Calculated properties

RePd2PtO6 (Cmmm)
functional: r²SCAN
N(E) within ~0.2 eV of E_F: 0.580 states/eV per atom

Ga2PtRhTi2 (No. 187), +2.4% biaxial strain in the (0001) plane
functional: LDA
N(E) within ~0.2 eV of E_F: 0.507 states/eV per atom

AgGeY2 (No. 38)
functional: AM05
N(E) within ~0.2 eV of E_F: 0.761 states/eV per atom
mean Fermi velocity ⟨v_F⟩: 2.694 10⁵ m/s

A15 GeV3, -2.4% uniaxial strain along [110]
functional: r2SCAN+rVV10
N(E) within ~0.2 eV of E_F: 1.304 states/eV per atom
strain energy per atom: 3.232 meV per atom
σ (uniaxial, tension positive): -3.611 GPa

SbSc2Te (No. 187), on the lattice of Sc2SbSe
functional: r²SCAN
N(E) within ~0.2 eV of E_F: 0.444 states/eV per atom
mean Fermi velocity ⟨v_F⟩: 4.781 10⁵ m/s
Drude plasma energy ħω_p averaged over directions: 3.516 eV
basal-plane Drude plasma energy ħω_p: 3.353 eV
Drude ħω_p (c-axis component): 3.822 eV
⟨ρλ⟩ (orientational average): 20.49 10⁻¹⁶ Ω m²

Ag4PdSr (No. 216)
functional: r²SCAN
N(E) within ~0.2 eV of E_F: 0.227 states/eV per atom
Drude plasma energy ħω_p averaged over directions: 4.915 eV
⟨ρλ⟩ (orientational average): 17.80 10⁻¹⁶ Ω m²

SrHg2Sn2 (I4/mmm)
functional: LAK
N(E) within ~0.2 eV of E_F: 0.248 states/eV per atom

CdZrIrNi (F-43m)
functional: r²SCAN
N(E) within ~0.2 eV of E_F: 0.612 states/eV per atom
mean Fermi velocity ⟨v_F⟩: 4.590 10⁵ m/s

CoO2Pt delafossite
functional: HSE12s
N(E) within ~0.2 eV of E_F: 0.057 states/eV per atom

AlAs2B3P2 (No. 156), +2% biaxial strain in the (0001) plane
functional: PBEsol
N(E) within ~0.2 eV of E_F: 0.141 states/eV per atom
strain energy per atom: 7.736 meV per atom
mean in-plane normal stress in the tension-positive convention: 4.715 GPa

Ga2LaPdZn (No. 119)
functional: PBEsol
N(E) within ~0.2 eV of E_F: 0.670 states/eV per atom
Drude plasma energy ħω_p averaged over directions: 4.921 eV
basal-plane Drude plasma energy ħω_p: 4.727 eV
Drude ħω_p (c-axis component): 5.289 eV
⟨ρλ⟩ (orientational average): 12.00 10⁻¹⁶ Ω m²
ρλ figure of merit for basal-plane transport: 12.77 10⁻¹⁶ Ω m²

Al2GaP3 (No. 71), on the lattice of GaAl2As3
functional: WC
N(E) within ~0.2 eV of E_F: 0.517 states/eV per atom

CaZn2AlSi (Imm2)
functional: r2SCAN+rVV10
N(E) within ~0.2 eV of E_F: 0.189 states/eV per atom

B6Mo2W (No. 166)
functional: HSE06
N(E) within ~0.2 eV of E_F: 0.254 states/eV per atom

CuRh2Si (No. 225)
functional: TM
N(E) within ~0.2 eV of E_F: 0.386 states/eV per atom
mean Fermi velocity ⟨v_F⟩: 5.237 10⁵ m/s

Al2FeSi (No. 194)
functional: r²SCAN
N(E) within ~0.2 eV of E_F: 0.300 states/eV per atom

NiRhVW (No. 47)
functional: r²SCAN
N(E) within ~0.2 eV of E_F: 0.606 states/eV per atom
mean Fermi velocity ⟨v_F⟩: 4.675 10⁵ m/s
arithmetic mean of the Voigt and Reuss shear moduli: 121.0 GPa
E_Hill: 315.8 GPa
ν_VRH: 0.305
v_L (polycrystal): 5.870 km s⁻¹

Mo2Si4TaV (No. 25)
functional: optPBE-vdW
N(E) within ~0.2 eV of E_F: 0.579 states/eV per atom

ordered PtCd0.5Zn0.5 (No. 123)
functional: PBEsol
N(E) within ~0.2 eV of E_F: 0.224 states/eV per atom
mean Fermi velocity ⟨v_F⟩: 11.15 10⁵ m/s
Drude plasma energy ħω_p averaged over directions: 7.111 eV
basal-plane Drude plasma energy ħω_p: 6.625 eV
Drude ħω_p (c-axis component): 7.995 eV
⟨ρλ⟩ (orientational average): 11.15 10⁻¹⁶ Ω m²

Nb2TaMo3 (P2/m)
functional: r²SCAN
N(E) within ~0.2 eV of E_F: 0.647 states/eV per atom
Drude plasma energy ħω_p averaged over directions: 7.422 eV
⟨ρλ⟩ (orientational average): 7.375 10⁻¹⁶ Ω m²

Al2CFHf4 (No. 164), on the lattice of Hf4Al2CN
functional: MS-PBEl
N(E) within ~0.2 eV of E_F: 0.354 states/eV per atom

Cu2Ga2ScY (No. 164)
functional: r2SCAN+D3(BJ)-ATM
N(E) within ~0.2 eV of E_F: 0.381 states/eV per atom

V2CN (P-6m2)
functional: optB88-vdW
N(E) within ~0.2 eV of E_F: 0.586 states/eV per atom
mean Fermi velocity ⟨v_F⟩: 3.934 10⁵ m/s

IrRu3 (No. 25)
functional: MS2
N(E) within ~0.2 eV of E_F: 0.807 states/eV per atom
energy difference ΔE with respect to the P63/mmc phase: 8.90 meV per atom

Ti4Zn (No. 139), +2.4% biaxial strain in the (100) plane, other dimensions held
functional: AM05
N(E) within ~0.2 eV of E_F: 1.250 states/eV per atom
strain energy per atom: 15.51 meV per atom
mean in-plane normal stress in the tension-positive convention: 6.016 GPa

AlHfRhRu (No. 216)
functional: LAK
N(E) within ~0.2 eV of E_F: 0.055 states/eV per atom

Ta4Ti (No. 166), -2.4% biaxial strain in the (0001) plane
functional: HISS
N(E) within ~0.2 eV of E_F: 0.918 states/eV per atom
strain energy per atom: 26.18 meV per atom
mean in-plane normal stress in the tension-positive convention: -10.30 GPa

MoSiW2 (No. 131), on the lattice of V2MoSi
functional: HSE06
N(E) within ~0.2 eV of E_F: 0.290 states/eV per atom

AlCuZn2 (P63/mmc)
functional: r²SCAN
N(E) within ~0.2 eV of E_F: 0.285 states/eV per atom

L12 Fe3Ge
functional: TPSS
N(E) within ~0.2 eV of E_F: 0.668 states/eV per atom
mean Fermi velocity ⟨v_F⟩: 2.651 10⁵ m/s
degree of spin polarisation around E_F: -50.24 %
largest on-site spin moment: 2.170 μ_B
lab value: ordered moment 2.2 μB (for Fe, by magnetisation measurements)

RhCuAl2 (P4/mmm)
functional: PBEsol
N(E) within ~0.2 eV of E_F: 0.292 states/eV per atom
mean Fermi velocity ⟨v_F⟩: 7.305 10⁵ m/s
arithmetic mean of the Voigt and Reuss shear moduli: 72.82 GPa
E_Hill: 190.6 GPa
ν_VRH: 0.309
v_L (polycrystal): 6.126 km s⁻¹

Ni3In2Se2 (R-3m), -1.5% biaxial strain in the (11-20) plane
functional: r2SCAN+rVV10
N(E) within ~0.2 eV of E_F: 0.487 states/eV per atom
strain energy per atom: 3.662 meV per atom
mean in-plane normal stress in the tension-positive convention: -2.348 GPa